DFT results

* Ru-Pt-Ni-Al compound Ru3Pt4NiAl4 in Cm, neutral Al-site vacancy (V(Al)) (next to 3 Al, 4 Pt and 3 Ru), 36 atoms per supercell, pure elements as reference: DFT (LDA) (remark: doubtful: it includes the strain energy of another functional's geometry) defect formation energy 1.97 eV
* Ge3Si in C2, Al substituting for Si (next to 3 Ge and 1 Si), 1 in 6: DFT (LDA) (remark: doubtful: it includes the strain energy of another functional's geometry) substitution energy 0.46 eV
* Ge3 Mo1 Si3 W2 in I4mm: HSE12s calculated band gap 0.00 eV
* barium niobium oxide BaNb7O9 in P4/mmm, O-site C (C(O)) (site 1 of 4), site fraction 1/18: DFT-HSE06 density of states within about 0.4 eV of the Fermi level 0.188 states/eV per atom
* C1 Nb2 Se2 in P-3m1, nanosheet, 1 ML: r²SCAN+D3(BJ) mean distance to the nearest neighbour 2.392 Å, height between the outermost atoms 5.898 Å, lattice constant a 3.318 Å
* Mn-Fe-Pt-Ni compound MnFePtNi3 in P4mm, (110) face, 5.6-Å-thick slab: DFT-HSE06 (remark: doubtful: it includes the strain energy of another functional's geometry) surface energy 1.68 J/m²
* cesium rubidium lead bromide CsRb3Pb4Br12 in Im-3m: PET-OMAD-S (machine-learned potential) volume 40.3 Å³ per atom
* RuAl2 in Fddd, In substituting for Al, 1 in 32: HISS calculated widest gap near the Fermi level 0.721 eV, calculated gap between filled and empty levels 0.721 eV [lab value: undoped RuAl2 (Fddd): band gap = 0.3 eV (polycrystal, 95% dense, Arrhenius fit of resistivity above 500 K)]
* S4 Se4 Sn3 Ta1 in Pm: r²SCAN+D3(BJ)+SOC density of states within about 0.4 eV of the Fermi level 0.234 states/eV per atom
* CoNi2AuN in P4/mmm, Zn substituting for Co, 1 in 6: DFT-PBEsol density of states within about 0.4 eV of the Fermi level 1.043 states/eV per atom, spin polarisation near the Fermi level -39.46 %, net spin moment of the cell 8.711 μB, largest spin moment on one atom 1.259 μB
* Pb4 S2 Se1 in C2/m: HISS calculated band gap 0.00 eV
* strontium titanium vanadium oxide SrTiVO5 in C2/c, Sr-site La (La(Sr)), site fraction 1/4: DFT-r2SCAN lattice constant a 6.714 Å, lattice constant b 9.213 Å, lattice constant c 7.238 Å, mean distance from the doped site to its 7 nearest neighbours 2.506 Å, change in volume per atom 0.006 %